## Al4As3P (P-43m)
GFN1-xTB (tight binding) results
cell volume per atom: 21.5 Å³/atom

## Sc<sub>2</sub>InN<sub>3</sub> (I4/mmm), -2.4% axial strain in the [001] direction
PET-OMAD-S (machine-learned potential) results
cell volume per atom: 11.5 Å³/atom

## LiI (Pm-3m)
PBEsol results
cell volume per atom: 27.7 Å³/atom
experimental value: LiI (Fm-3m): volume 27.00 Å³/atom (diffraction)

## AsAlNP (Pmm2)
PBEsol results
cell volume per atom: 15.3 Å³/atom

## MgCdSe2 (P3m1)
LDA results
cell volume per atom: 26.2 Å³/atom

## AuIn<sub>2</sub> (Fm-3m)
PBEsol results
cell volume per atom: 23.2 Å³/atom
experimental value: volume 22.91 Å³/atom (diffraction)

## ordered Cd<sub>0.5</sub>Zn<sub>0.5</sub>S (P-4m2), biaxially strained by +1.2% in the (001) plane
Stillinger-Weber (force field) results
cell volume per atom: 22.4 Å³/atom

## BAlN<sub>2</sub> (R3m)
PET-OMat-S+D3(BJ) (machine-learned potential) results
cell volume per atom: 8.2 Å³/atom

## frankdicksonite (barium difluoride), biaxially strained by -3% in the (111) plane
WC results
cell volume per atom: 19.0 Å³/atom
experimental value: unstrained BaF2 (Fm-3m): volume 19.86 Å³/atom (diffraction)

## alpha-zirconium (P6<sub>3</sub>/mmc)
PBE results
cell volume per atom: 23.4 Å³/atom
experimental value: volume 23.28 Å³/atom (diffraction)

## rock-salt HfC (Fm-3m)
PET-MAD-S 1.6 (machine-learned potential) results
cell volume per atom: 12.5 Å³/atom

## zinc-blende AlAs (F-43m), -1% uniaxial strain along [111]
PBE results
cell volume per atom: 23.4 Å³/atom
experimental value: unstrained AlAs (F-43m): volume 22.67 Å³/atom (diffraction)

## rock-salt ScSb (Fm-3m)
PET-OMAD-S (machine-learned potential) results
cell volume per atom: 24.4 Å³/atom
experimental value: volume 25.05 Å³/atom (diffraction)

## rock-salt titanium(IV) carbide (Fm-3m)
PBEsol results
cell volume per atom: 9.9 Å³/atom
experimental value: volume 10.13 Å³/atom (diffraction)

## NaNCO (R3m)
PBEsol results
cell volume per atom: 14.3 Å³/atom
experimental value: volume 13.93 Å³/atom (diffraction)

## sphalerite (zinc monosulfide), +1% axial strain in the [110] direction
PBE+D4+U results
cell volume per atom: 19.1 Å³/atom
experimental value: unstrained ZnS (F-43m): volume 20.51 Å³/atom (diffraction)

## rutile tin(IV) oxide (P4<sub>2</sub>/mnm), at 4 GPa
PET-MAD-S 1.6 (machine-learned potential) results
cell volume per atom: 11.9 Å³/atom
experimental value: SnO2 (P42/mnm) at ambient pressure: volume 11.92 Å³/atom (diffraction)

## GeSSe (P3m1), -0.5% axial strain in the [0001] direction
PBEsol+D3 results
cell volume per atom: 20.0 Å³/atom

## Hf<sub>2</sub>Ga (I4/mcm)
PBEsol results
cell volume per atom: 19.1 Å³/atom
experimental value: volume 19.74 Å³/atom (diffraction)

## ScInN2 (P4/nmm), 2 + 2 superlattice
PET-OMat-S (machine-learned potential) results
cell volume per atom: 12.3 Å³/atom

## Ti<sub>4</sub>Al<sub>2</sub>CN (P-3m1)
LDA results
cell volume per atom: 12.9 Å³/atom

## niobium(II) oxide (NbO) (Pm-3m)
LDA results
cell volume per atom: 11.9 Å³/atom
experimental value: volume 12.44 Å³/atom (diffraction)

## ordered HgSe<sub>0.5</sub>Te<sub>0.5</sub> (P-4m2)
Stillinger-Weber (force field) results
cell volume per atom: 30.8 Å³/atom

## B2NAs (P-4m2), +1.5% uniaxial strain along [110]
r²SCAN results
cell volume per atom: 9.7 Å³/atom

## TiRuAl2 (F-43m)
PBE results
cell volume per atom: 14.6 Å³/atom

## ceria (CeO2) (Fm-3m), at 2 GPa
LDA results
cell volume per atom: 12.8 Å³/atom
experimental value: CeO2 (Fm-3m) at ambient pressure: volume 13.19 Å³/atom (295 K, diffraction)

## wurtzite CuI (P63mc)
PET-OMAD-S (machine-learned potential) results
cell volume per atom: 26.4 Å³/atom
experimental value: volume 28.51 Å³/atom (diffraction)

## zinc-blende aluminum monophosphide (F-43m), biaxially strained by -1% in the (001) plane
PBEsol results
cell volume per atom: 20.3 Å³/atom

## cubic KSF
SevenNet-0 (machine-learned potential) results
cell volume per atom: 15.7 Å³/atom
experimental value: volume 14.95 Å³/atom (298 K, diffraction)

## ruthenium diselenide (RuSe<sub>2</sub>) (Pa-3), at 1.5 GPa
PBEsol results
cell volume per atom: 17.1 Å³/atom
experimental value: RuSe2 (Pa-3) at ambient pressure: volume 17.41 Å³/atom (diffraction)

## ordered Mg<sub>0.5</sub>Zn<sub>0.5</sub>Se (R-3m), -2.4% axial strain in the [0001] direction
PBE results
cell volume per atom: 19.9 Å³/atom

## CsCl-type LiAg (Pm-3m)
LDA results
cell volume per atom: 14.3 Å³/atom
experimental value: volume 15.90 Å³/atom (diffraction)